[r2SCAN+rVV10] cubic V2CuS4 (Fd-3m): volume = 16.9 Å³ per atom
[HSEsol] zincite (zinc oxide): formation energy = -1.60 eV per atom [expt.: formation enthalpy -348.28 kJ/mol (298.15 K)]
[PBE0] tetragonal Ti10SrBa9O30 (P4): electronic permittivity = 4.90
[revTPSS] orthorhombic Ga4Bi2O9 (Pbam): isotropic shear modulus = 50.0 GPa, isotropic Young's modulus = 127 GPa, isotropic Poisson's ratio = 0.268, elastic constant C11 = 120 GPa, elastic constant C12 = 67.6 GPa, elastic constant C13 = 54.5 GPa
[HSEsol] cubic Ti4CdCu3O12 (Im-3): formation energy = -2.30 eV per atom
[revPBE+D3] dolomite calcium magnesium carbonate: isotropic shear modulus = 45.4 GPa, isotropic Young's modulus = 117 GPa, isotropic Poisson's ratio = 0.285, elastic constant C11 = 197 GPa, elastic constant C12 = 65.1 GPa, elastic constant C13 = 56.1 GPa [expt.: shear modulus 45 GPa (dolomite, isotropic polycrystalline average), Young's modulus 116.6 GPa (dolomite), Poisson's ratio 0.3 (dolomite, isotropic polycrystalline average), C11 206 GPa (Brillouin scattering), C12 71 GPa (ultrasonic), C13 57.4 GPa (dolomite, 298 K)]
[RPBE] CsGdHgSe3 (Cmcm) (remark: in its own antiferromagnetic order): net magnetic moment = 0.00 μB per atom
[r2SCANh] rutile-type ruthenium(IV) oxide: spin moment of Ru = 1.03 μB
[BLYP] orthoferrite YFeO3 (remark: of the electrons alone, at long wavelengths): refractive index = 3.44, birefringence = 0.201 [expt.: size of the birefringence 0.034 (single crystal, n_a - n_b, light along c, wavelengths 1100-1800 nm; later compensator data somewhat smaller, polarization rotation spectrum)]
[r2SCANh] orthorhombic dysprosium(III) sulfide (Pnma): lattice constant a = 7.296 Å, lattice constant b = 3.873 Å, lattice constant c = 15.144 Å [expt.: a = 7.282, b = 3.878, c = 15.14 Å (295 K, powder X-ray diffraction, on the paper's own axes)]
[BEEF-vdW] orthorhombic titanium oxybromide (Pmmn): net magnetic moment = 0.33 μB per atom
[HSEsol] C14 TiCr2 (P63/mmc): spin moment of Ti = 0.27 μB, spin moment of Cr = 1.56 μB
[optB86b-vdW] sulvanite copper niobium selenide: volume = 22.3 Å³ per atom
[r2SCAN0] zinc-blende ZnSe: lattice constant a = 5.664 Å [expt.: a = 5.669 Å (cubic)]
[r2SCAN with independent particles and HSE06's gap] spinel cadmium chromium sulfide, r²SCAN-relaxed geometry: electronic permittivity = 7.52 [expt.: electronic permittivity 7.84 (spinel, 300 K)]
[vdW-DF-cx] hcp yttrium: lattice constant a = 3.610 Å, lattice constant c = 5.585 Å [expt.: a = 3.647, c = 5.731 Å (α)]